Cd substituting for Ag (CdAg) in AgCl (R-3m) (+2.4% equibiaxial strain parallel to (111), Cd doping level 12.5%) was studied in RPBE, where its calculated max. energy gap near E_F equals 0.569 eV and its calculated electronic gap between occupied and empty levels equals 0.000 eV. As measured, undoped AgCl (Fm-3m) has a band gap of 3.2 eV (298 K). Within hybrid DFT (HSE06), ordered GaP0.5As0.5 (C2) is found to have a calculated max. energy gap near E_F of 1.750 eV and a calculated electronic gap between occupied and empty levels of 1.750 eV. Experiment gives GaP0.5As0.5 (alloy, F-43m) a band gap of 2.0 eV (300 K). TiO2 (Imma) (under +3% of biaxial strain in the (100) plane) was studied in AM05+U, where its calculated max. energy gap near E_F equals 2.159 eV and its calculated electronic gap between occupied and empty levels equals 2.159 eV. Experiment gives unstrained TiO2 (phase not stated) a band gap of 3.2 eV (bulk). Bi substituting for Ge (site 1 of 3) in Ge3SiO8 (P2) (1 in 6) was studied in DFT (PBEsol) (remark: doubtful), where its calculated max. energy gap near E_F equals 1.087 eV. LiCl (R-3m) (at a (111) biaxial strain of +1%) was studied in PBE+D4, where its calculated max. energy gap near E_F equals 6.391 eV and its calculated electronic gap between occupied and empty levels equals 6.391 eV. When unstrained LiCl (phase not stated) is measured, the band gap is 9.4 eV (minimum gap). Within HSE06@PBE, S substituting for Cl (SCl) in CdI2-type MgCl2 (+1% biaxial strain in the (0001) plane, 1/36 doping) is found to have a calculated max. energy gap near E_F of 3.817 eV, a calculated electronic gap between occupied and empty levels of 2.072 eV, a net spin magnetisation per cell of 1 μ_B and a maximum site-projected spin moment of 0.417 μ_B. Experimentally, undoped MgCl2 (R-3m) has a band gap of 9.2 eV. Cd substituting for Ag (CdAg) in AgNO2 (Imm2) (1 in every 8 substituted) was studied in rev-vdW-DF2, where its calculated max. energy gap near E_F equals 0.978 eV and its calculated electronic gap between occupied and empty levels equals 0.000 eV. zincblende Si0.5Ge0.5 was studied in optB88-vdW, where its calculated max. energy gap near E_F equals 0.702 eV and its calculated electronic gap between occupied and empty levels equals 0.702 eV. As measured, Si0.5Ge0.5 (alloy, amorphous) has an optical gap of 1.43 eV (film, hydrogenated a-Si,Ge:H, about 50 at.% Ge, magnetron sputtered, Tauc plot).